DFT results

* KIn₂CAs (P4mm): WC calculated band gap 0.00 eV
* Hf₄Sn₂CN (P3̄m1), on the lattice of Ti4Sn2CN: DFT (PBEsol) calculated band gap 0.00 eV
* ZrO2 (Pca21), +0.8% uniaxial strain along [001]: r2SCAN+rVV10 calculated band gap 4.35 eV; vs experiment: ZrO2 (phase not stated): band gap = 5.8 eV (gate oxide)
* TaSi4C5 (P3m1), +1.5% biaxial strain in the (0001) plane: DFT-LDA calculated band gap 0.00 eV
* WMo₂Si₆ (tungsten molybdenum silicide) (C222), +1% uniaxial strain along [100]: DFT (PBEsol) calculated band gap 0.00 eV
* ordered Hf₀.₂₅Ti₀.₇₅O₂ (Imm2): GFN1-xTB (tight binding) calculated band gap 1.76 eV
* zinc-blende HgTe, at 2 GPa: HSE06 hybrid DFT calculated band gap 0.00 eV; vs experiment: HgTe (F-43m) at ambient pressure: band gap = 0 eV (a semimetal, at an unstated temperature)
* TiSTe, sheet: HSEsol calculated band gap 0.00 eV
* vacancy-ordered double perovskite Cs₂SnCl₆, +2.4% uniaxial strain along [001]: GW (G0W0 from PBE) calculated band gap 5.12 eV; vs experiment: unstrained Cs2SnCl6 (Fm-3m): optical gap = 4.89 eV (powder, diffuse reflectance)
* vacancy-ordered double perovskite Cs₂TeI₆, +2% uniaxial strain along [111], other dimensions held: PBE0@PBE calculated band gap 2.48 eV; vs experiment: unstrained Cs2TeI6 (Fm-3m): optical gap = 1.52 eV (optical)
* GaAs (gallium arsenide) (P6₃/mmc), at 1.5 GPa: HSE06 hybrid DFT calculated band gap 0.00 eV; vs experiment: GaAs (phase not stated) at ambient pressure: band gap = 1.4 eV (direct, absorption edge)
* InCuO (indium copper oxide) (Cmme): PBE+U calculated band gap 0.00 eV
* ZrPtSe₄ (zirconium platinum selenide) (P2/c): PBE+D3(BJ) calculated band gap 0.32 eV
* ordered BaZr₀.₅Ti₀.₅O₃ (Fm3̄m), +1.5% biaxial strain in the (001) plane: B3LYP calculated band gap 4.11 eV; vs experiment: unstrained BaZr0.5Ti0.5O3 (alloy, Pm-3m): band gap = 3.3 eV (diffuse reflectance)
* Li₃PS₄ (I4̄2m), -0.75% biaxial strain in the (110) plane: DFT (PBE) calculated band gap 2.78 eV
* WSnS₄ (tungsten tin sulfide) (Cmmm): rSCAN calculated band gap 0.00 eV
* MnPd₃B₂C₂ (P6̄m2): DFT (PBE) calculated band gap 0.00 eV
* ordered Hf₀.₅Ti₀.₅GeSi (C2), -1.2% biaxial strain in the (001) plane: DFT (PBEsol) calculated band gap 0.00 eV
* ordered Hf₀.₅Ti₀.₅O₂ (Pmmm), -1.5% uniaxial strain along [010]: r2SCAN meta-GGA calculated band gap 2.30 eV; vs experiment: Hf0.5Ti0.5O2 (orthorhombic, Pbcn): optical gap = 3.42 eV (film, annealed, indirect allowed transition, XPS Hf:Ti 0.38:0.62, optical absorption)
* cubic BaTiO₃: HSE06 hybrid DFT calculated band gap 3.15 eV; vs experiment: band gap = 3.41 eV (thermal gap from high-temperature equilibrium conductivity (above 600 C), conductivity minimum vs PO2)
* Sb₂GeO₅ (Cmc2₁): DFT (PBEsol) calculated band gap 2.19 eV
* ordered PbS₀.₇₅Se₀.₂₅ (Pmmm), -3.6% biaxial strain in the (001) plane: r2SCAN meta-GGA (remark: doubtful: the gap is so narrow that the bands may be crossed or inverted) calculated band gap 0.09 eV
* MoPBr (P6̄m2), at 6 GPa: r2SCAN+rVV10 calculated band gap 0.00 eV
* HfSi₃O₈ (C2): HSE06 hybrid DFT calculated band gap 6.78 eV